Computed values

Formula; Space group; Case; Method; Remark; Highest optical phonon frequency at Γ [1/cm]; observed
AsCu2; #225; -; HSE; without LO-TO splitting; 198; -
F6Li2NaZn; #225; -; GGA-PBEsol; without LO-TO splitting; 527; -
F6GaMn; #148; -; CHGNet 0.3.0 (machine-learned potential); without LO-TO splitting; 522; -
C2GeSc6Si; #225; +1.6% biaxial strain in the (001) plane, other dimensions held; GGA-PBEsol; without LO-TO splitting; 591; -
B4P2AsSb; Pmm2; -; PET-MAD-S 1.6 (machine-learned potential); without LO-TO splitting; 746; -
PtZn2; #164; -; HISS; without LO-TO splitting; 197; -
3R-AgInO2; -; -1.2% uniaxial strain along [1-100]; HSE; without LO-TO splitting; 619; unstrained AgInO2 (3-layer polytype, R-3m): highest zone-centre phonon = 614 cm⁻¹ (powder, Raman)
CoFe2Mn2Ni; #99; -; GGA-PBEsol; "doubtful; without LO-TO splitting"; 278; -
ordered Sn0.125Ge0.125Si0.75; #25; -; GGA-PBEsol; without LO-TO splitting; 476; -
Mg3Rh2PtIn3; P-62m; -; HSE; without LO-TO splitting; 313; -
Li2GaScO4; I-4; -; GGA-PBEsol; without LO-TO splitting; 669; -
GeRu2Zr; #123; -; PET-OMAD-S (machine-learned potential); without LO-TO splitting; 249; -
Au3RbSi; #160; +1.5% biaxial strain in the (11-20) plane, other dimensions held; N12; without LO-TO splitting; 285; -
Cd2Zn3O5; Cm; +2.4% uniaxial strain along [100], other dimensions held; GGA-PBEsol; without LO-TO splitting; 508; -
antiperovskite InNSc3; -; -3% uniaxial strain along [111], other dimensions held; LDA; without LO-TO splitting; 543; -
BaCaIn2Mg2; #164; -; PET-OMat-S (machine-learned potential); without LO-TO splitting; 227; -
FeSi-type AlPt; -; +1.2% uniaxial strain along [111]; GGA-PBEsol; without LO-TO splitting; 344; -
Co2W; #227; -; SevenNet-0 (machine-learned potential); without LO-TO splitting; 402; -
AgAlTe4Zn2; #121; -; r²SCAN; without LO-TO splitting; 311; -
L12 PtNi3; Pm-3m; -; GGA-PBEsol; without LO-TO splitting; 264; -
C3Nb2Ta; #129; -; PET-OMat-S (machine-learned potential); without LO-TO splitting; 588; -
Co4MoTi5; #123; +1.5% biaxial strain in the (110) plane, other dimensions held; GGA-PBEsol; without LO-TO splitting; 324; -
Pb4Se2Te3Zn; #160; -; r²SCAN; without LO-TO splitting; 147; -
Al2NP; #160; -3% biaxial strain in the (0001) plane; r²SCAN; without LO-TO splitting; 667; -